DFT results

Q: What does r2SCAN+D3(BJ) give for CuN2 (R-3m, #166)?
A: The density of states within about 0.2 eV of the Fermi level is 0.309 states/eV per atom and the mean Fermi velocity is 6.887 10⁵ m/s.

Task: estimate the SevenNet-l3i5 (machine-learned potential) result for CsPdO6I (P312).
Answer: bulk modulus 40 GPa

Q: What does DFT-LDA give for Zn2CuRu (R-3m, #166)?
A: The density of states within about 0.2 eV of the Fermi level is 0.540 states/eV per atom and the mean Fermi velocity is 4.687 10⁵ m/s.

Q: What does r2SCAN meta-GGA give for Ga3Ni4Ca (R-3m, #166)?
A: The formation energy is -0.34 eV per atom.

Task: estimate the MACE-MPA-0 (machine-learned potential) result for Al4Ni2IrPt (Amm2, #38).
Answer: bulk modulus 192 GPa

Q: What does WC give for MoNb2O8 (Cmm2, #35) (uniaxially strained by -3.6% along [010])?
A: The energy relative to the unstrained cell is 17.14 meV/atom and the uniaxial stress, positive in tension is -10.53 GPa.

Q: What does r2SCAN meta-GGA give for diplatinum silicide (Pt2Si) (I4/mmm, #139)?
A: The bulk modulus is 228 GPa.

In experiments on CdErCsTe3 (Cmcm), a = 4.463, b = 16.812, c = 11.706 Å (293 K, diffraction, on the paper's own axes) and the density is 6.016 g/cm³ (orthorhombic, calculated from X-ray cell).
Q: What does DFT (PBEsol) give for CdErCsTe3 (Cmcm, #63)?
A: The lattice constant a is 4.398 Å, the lattice constant b is 16.97 Å, the lattice constant c is 11.58 Å, the density is 6.114 g/cm³, the mean distance to the nearest neighbour is 3.010 Å and the shortest distance from Cd to its first shell of neighbours is 2.776 Å.

Q: What does MACE-MPA-0 (machine-learned potential) give for ZnCuSi2O6 (P3m1, #156) (remark: without LO-TO splitting)?
A: The highest zone-center phonon is 894 cm⁻¹.

Q: What does PBEsol+DMFT give for fcc cobalt metal (uniaxially strained by -1% along [001])?
A: The largest lasting moment of a d shell in the paramagnet is 0.657 μB, the largest instantaneous moment of a d shell is 1.590 μB and the mass enhancement of the quasiparticles is 2.079.

Q: What does r2SCAN meta-GGA give for BiSn2SbSe2S3 (Cm, #8)?
A: The formation energy is -0.34 eV per atom.

Q: What does HSE06 hybrid DFT give for SnInAg (C2/m, #12) (uniaxially strained by -2% along [001]) (remark: doubtful: it relaxed to a cell whose proportions differ from the given one's by over 8%)?
A: The computed band gap is 0.00 eV.

Task: estimate the SevenNet-l3i5 (machine-learned potential) result for SrCu3InSe4 (Ama2).
Answer: formation energy -0.65 eV per atom

Q: What does PET-OMat-S (machine-learned potential) give for CoTa5Si2 (P-4m2, #115) (lattice parameters set to V5CoSi2 values)?
A: The elastic constant C44 is 134.4 GPa, the Poisson's ratio (Hill average) is 0.335, the longitudinal speed of sound in a polycrystal is 6.766 km/s, the transverse speed of sound in a polycrystal is 3.373 km/s and the elastic Debye temperature is 484.6 K.

Q: What does HSE06 hybrid DFT give for RhPdIn2 (Fm-3m) (remark: doubtful)?
A: The density of states within about 0.4 eV of the Fermi level is 0.459 states/eV per atom.

Q: What does PET-OMat-S (machine-learned potential) give for Ga2MgSe3Te (P1, #1) (ordering with P1 symmetry, 42% of pairs unlike)?
A: The bulk modulus is 30 GPa.

Q: What does PET-OMAD-S (machine-learned potential) give for HgPb3Se4 (P4/mmm, #123)?
A: The bulk modulus is 51 GPa.

Task: estimate the PET-MAD-S 1.6 (machine-learned potential) result for AgRh7 (Fm-3m, #225) (-1.2% biaxial strain parallel to (001)).
Answer: energy relative to the unstrained cell 4.553 meV/atom and mean in-plane stress, positive in tension -4.336 GPa

Q: What does r2SCAN meta-GGA give for TaNbVO6 (P42nm, #102) (FM ordering)?
A: The volume is 11.5 Å³ per atom.

Q: What does HSE06 hybrid DFT give for CdPb3Se4 (I4/mmm, #139) (ordered, space group I4/mmm)?
A: The computed band gap is 0.00 eV.

Task: estimate the r2SCAN+D3(BJ) result for ZrHfCu4Se6 (Pm, #6) (uniaxially strained by +0.8% along [010]).
Answer: energy relative to the unstrained cell 0.451 meV/atom and uniaxial stress, positive in tension 0.925 GPa

Task: estimate the PET-OMat-S (machine-learned potential) result for Cu2Fe3Ir3 (Cmmm, #65) (-3.6% biaxial strain parallel to (001)).
Answer: energy relative to the unstrained cell 32.01 meV/atom and mean in-plane stress, positive in tension -11.23 GPa

Task: estimate the DFT (PBEsol) result for Mn2PbCl6 (P-31m, #162).
Answer: shear modulus (Hill average) 13.86 GPa, Young's modulus (Hill average) 37.22 GPa, elastic constant C11 63.52 GPa, elastic constant C12 34.37 GPa, elastic constant C13 30.36 GPa and elastic constant C33 45.40 GPa

Task: estimate the DFT-LDA result for PdCoSi2 (P4mm, #99).
Answer: formation energy -0.53 eV per atom

Experiment gives unstrained InGaZnO4 (amorphous) an electron mass of 0.34 m_e.
Q: What does BLYP give for InGaZnO4 (R3m) (+3% biaxial strain in the (11-20) plane)?
A: The electron effective mass is 0.14 electron masses.

Task: estimate the PBEsol+DMFT result for AlFeO3 (R3c) (remark: not the ground state).
Answer: largest lasting moment of a d shell in the paramagnet 4.721 μB and largest instantaneous moment of a d shell 4.746 μB

Task: estimate the WC result for TaHf2VSi4 (Pmmm, #47) (at 6 GPa).
Answer: density of states within about 0.2 eV of the Fermi level 0.495 states/eV per atom

Task: estimate the r2SCAN meta-GGA result for Ta2Nb4As3Bi3 (Cm, #8) ((100) in-plane biaxial strain of +3%, no out-of-plane cell relaxation).
Answer: density of states within about 0.4 eV of the Fermi level 0.459 states/eV per atom, energy relative to the unstrained cell 35.95 meV/atom and mean in-plane stress, positive in tension 8.930 GPa

Q: What does HSE06 hybrid DFT give for HgPb5Se6 (C2/m, #12) (-0.75% biaxial strain parallel to (001))?
A: The computed band gap is 0.68 eV.

Q: What does PET-OMat-S (machine-learned potential) give for AgBC4PN3 (R3m) (+2.4% uniaxial strain along [11-20])?
A: The volume is 20.9 Å³ per atom.

Q: What does PET-OMat-S (machine-learned potential) give for Sn4Co2Pd (R-3m, #166)?
A: The elastic constant C44 is 63.08 GPa, the Poisson's ratio (Hill average) is 0.323, the longitudinal speed of sound in a polycrystal is 4.263 km/s, the transverse speed of sound in a polycrystal is 2.180 km/s and the elastic Debye temperature is 270.8 K.

Q: What does PET-OMat-S (machine-learned potential) give for VFe2Al (Fm-3m) (-0.5% biaxial strain in the (001) plane) (remark: without LO-TO splitting)?
A: The highest zone-center phonon is 383 cm⁻¹.